Simulation summary

## KRhTlH7 (space group Cm)
HSE06 hybrid DFT results
computed least direct gap: 3.38 eV

## K3FeS3 (space group C2/m)
r2SCAN meta-GGA results
volume: 28.2 Å³/atom

## double perovskite La2FeCrO6 (space group P21/c)
r2SCAN+U results
net magnetic moment: 0.00 μB/atom

## InTaO3 (space group R-3)
r2SCAN meta-GGA results
volume: 17.6 Å³/atom

## Ba3Al2C12 (space group P-6m2)
r2SCAN+rVV10 results
volume: 15.0 Å³/atom

## L12 Fe3Ge
DFT (PBE) results
volume: 12.0 Å³/atom
expt.: Fe3Ge (P63/mmc): volume 12.21 Å³/atom (diffraction)

## KCr5Te8 (space group C2/m)
r2SCAN meta-GGA results
formation energy: -0.57 eV/atom

## WNiIr2 (space group Cmcm)
r2SCAN meta-GGA results
formation energy: -0.23 eV/atom

## B2C (space group P4/mmm)
HSE06 hybrid DFT results
volume: 10.1 Å³/atom

## Ni2Ag15O3 (space group P-3m1)
r2SCAN meta-GGA results
remark: the magnetic order is undecided
net magnetic moment: 0.00 μB/atom

## Ta3Ni (space group I-4)
DFT (PBE) results
volume: 16.6 Å³/atom

## Cs2Sr8S9 (space group R-3m)
r2SCAN meta-GGA results
density: 3.62 g/cm³
energy above competing phases: 51 meV/atom
cohesive energy: 4.44 eV/atom

## BaP2N4 (space group Imm2)
HSE06 hybrid DFT results
computed least direct gap: 5.23 eV

## monoclinic SrIrO3
r2SCAN meta-GGA results
density: 8.57 g/cm³
energy above competing phases: 37 meV/atom
cohesive energy: 5.30 eV/atom

## Na2LiBiF6 (space group Pmmn)
a learned potential, on a structure that the potential relaxed and DFT didn't results
volume by a learned potential, on a structure that it relaxed and DFT didn't: 11.99 Å³ per atom
formation energy by a learned potential, on a structure that it relaxed and DFT didn't: -2.767 eV per atom
energy above rivals by a learned potential, on a structure that it relaxed and DFT didn't: 32 meV per atom

## Na2LiSn (space group R-3m)
r2SCAN meta-GGA results
formation energy: -0.22 eV/atom

## Tl2ZnSnSe4 (space group I-4)
HSEsol results
net magnetic moment: 0.00 μB/atom

## K2MnAuF8 (space group C2/m)
HSE06+D3 results
computed least direct gap: 4.22 eV
density: 4.26 g/cm³

## MnO2 (space group I41/amd)
r2SCAN+U results
computed least direct gap: 1.16 eV
expt.: MnO2 (P42/mnm): band gap 0.26 eV (powder)

## La2Al2I (space group P63/mmc)
DFT (PBE) results
formation energy: -0.80 eV/atom

## NiFe2VO6 (space group P21)
r2SCAN meta-GGA results
largest atomic moment: 3.69 μB
magnetisation: 0.00 T
lead of parallel spins over the best other order: -181 meV per magnetic atom

## Sr4Ta2O9 (space group P-3m1)
DFT (PBE) results
computed least direct gap: 3.53 eV

## CaCu3Ge4O12 (space group Im-3)
DFT (PBE) results
largest atomic moment: 0.61 μB
magnetisation: 0.18 T
lead of parallel spins over the best other order: 2 meV per magnetic atom
expt.: ordered moment 1.1 μB (polycrystal, for Cu, 5 K, SQUID saturation magnetization per Cu)

## Li2IrIn (space group F-43m)
r2SCAN meta-GGA results
computed band gap: 0.00 eV